When B3V2 (Cmcm, No. 63) is calculated with DFT-r2SCAN, the ρ_calc is 5.42 g/cm3, the cohesion energy is 6.43 eV/atom and the density of states at the Fermi energy is 0.386 per eV per atom.
We ran DFT-r2SCAN on the (10-11) surface plane of Al2BaGe2 (P-3m1, No. 164) and found that its work function φ is 3.22 eV.
We ran DFT-r2SCAN on Nb6InAl (Pm-3) and found that its E_f is -0.14 eV/atom.
We ran DFT-r2SCAN on CoHfSi (Pnma, No. 62) and found that its V/N is 14.3 Å³ per atom.
We ran DFT-r2SCAN on the (100) surface plane of Al2InP3 (Imm2, No. 44) and found that its surface energy γ is 0.91 J/m2.
We ran DFT-r2SCAN on Ir3Rh (P-6m2, No. 187) and found that its total magnetic moment per atom is 0.00 Bohr magnetons per atom.
When SSe47Si24 (P1, No. 1) is calculated with rev-vdW-DF2, the V/N is 27.7 Å³ per atom.
When Ag2HgS2SnTe2 (C2, No. 5) is calculated with DFT-r2SCAN, the E_f is -0.22 eV/atom.
We ran DFT-r2SCAN on the (001) surface plane of Mn2NZn (Cmcm, No. 63) (slab: large) and found that its adsorption energy E_ads of N at the r2SCAN level is -0.26 eV, its adsorption energy E_ads of O at the r2SCAN level is -0.65 eV and its E_ads(N) − E_ads(O) (r2SCAN) is 0.385 eV.
When the (110) surface of Nb3Mo (P4/mmm) is calculated with the study of adsorption in HSE06+D4 (starting from r²SCAN's structures), the E_ads(O) from HSE06+D4 is -2.489 eV.
When Na2O3Ti (phase not stated) is measured, the density is 3.19 g/cm³. We ran DFT-r2SCAN on Na2O3Ti (C2/c, No. 15) and found that its ρ_calc is 3.61 g/cm3, its energy relative to the most stable decomposition products is -15 meV/atom and its cohesion energy is 5.22 eV/atom.
When Ag2HgSe2SnTe2 (P1, No. 1) is calculated with r²SCAN+rVV10, the ρ_calc is 6.49 g/cm3, the energy relative to the most stable decomposition products is 37 meV/atom and the cohesion energy is 2.82 eV/atom.
We ran the study of adsorption in HSE06+D4 (starting from r²SCAN's structures) on the (011) surface plane of β-aluminum titanate and found that its E_ads(H) from HSE06+D4 is -0.169 eV.
We ran DFT-r2SCAN on TaNi15Sb4 (P4/mmm) and found that its G-modulus is 77 GPa and its modulus of elasticity in tension is 203 GPa.
We ran r²SCAN+rVV10 on AsKMg (P4/nmm, No. 129) and found that its V/N is 26.3 Å³ per atom.
We ran r²SCAN+rVV10 on the (112) surface plane of BiLa8Sn5 (I-4, No. 82) and found that its surface energy γ is 1.05 J/m2.
We ran DFT-r2SCAN on Zr3TaN2 (Cmcm) and found that its total magnetic moment per atom is 0.00 Bohr magnetons per atom.
When Cu2MgS4Si (Pmn21) is measured, the optical gap is 3.2 eV (at an unstated temperature, by diffuse reflectance). When wurtz-stannite Cu2MgS4Si is calculated with DD-RSH-CAM with spin-orbit coupling, the computed band gap E_g is 3.82 eV.
When CaGa2Se4 (P-3m1) is calculated with r²SCAN+rVV10, the total magnetic moment per atom is 0.00 Bohr magnetons per atom.
We ran DFT-HSE06 on Ag16ScIn7B8S32 (I-4) and found that its computed band gap E_g is 2.26 eV.
When In7O32TiV8 (C2/m, No. 12) is calculated with DFT-HSE06, the computed band gap E_g is 2.11 eV.
When Ge11HgTa18 (C2, No. 5) is calculated with DFT-r2SCAN, the computed band gap E_g is 0.00 eV.
When G-phase Al16Ni7Ti6 is calculated with DFT-r2SCAN, the total magnetic moment per atom is 0.00 Bohr magnetons per atom.
When O5SiZn2 (Imm2, No. 44) is calculated with DFT-HSE06, the computed E_g^dir is 4.45 eV.
We ran r²SCAN+rVV10 on Cd2P2O7 (cadmium pyrophosphate) (P-1, No. 2) and found that its electron DOS mass is 0.43 m₀, its DOS effective mass m_d* for holes is 3.68 m₀, its smallest splitting between the lowest and next conduction bands near the conduction band minimum is 2.29 eV, its electron effective mass in the lightest direction is 0.42 m₀, its electron effective mass in the heaviest direction is 0.45 m₀ and its energy of the lowest opposite-spin conduction state above the conduction band minimum is 0.00 eV.
When the (11-20) surface plane of Ca9Ge5 (P6_3/m, No. 176) is calculated with DFT-r2SCAN, the E_ad (intact CH4, r2SCAN) is -0.16 eV.
We ran r²SCAN+rVV10 on the (100) surface plane of S4TeZn5 (I-4m2, No. 119) and found that its surface energy γ is 0.56 J/m2.
When the (01-12) surface plane of P4O9 (tetraphosphorus nonaoxide) (R-3c, No. 167) is calculated with r²SCAN+rVV10, the ionization potential (IP) is 7.87 eV.
When YRu2 (P63/mmc) is calculated with DFT-PBEsol, the ρ_calc is 9.36 g/cm3, the energy relative to the most stable decomposition products is -110 meV/atom and the density of states at the Fermi energy is 1.09 per eV per atom.
When the (111) surface plane of Mg8N6Zn (C222, No. 21) is calculated with DFT-r2SCAN (remark: perhaps lowered by a distortion), the surface energy γ is 0.93 J/m2.
When GaIn32O72Sc15 (P3, No. 143) is calculated with DFT-r2SCAN, the E_f is -2.44 eV/atom.
We ran a search for surface states (r²SCAN) on CaRh2O4 (Pnma) (remark: may differ on a face or cut of like energy) and found that its computed band gap of the surface at the semilocal level is 0.55 eV.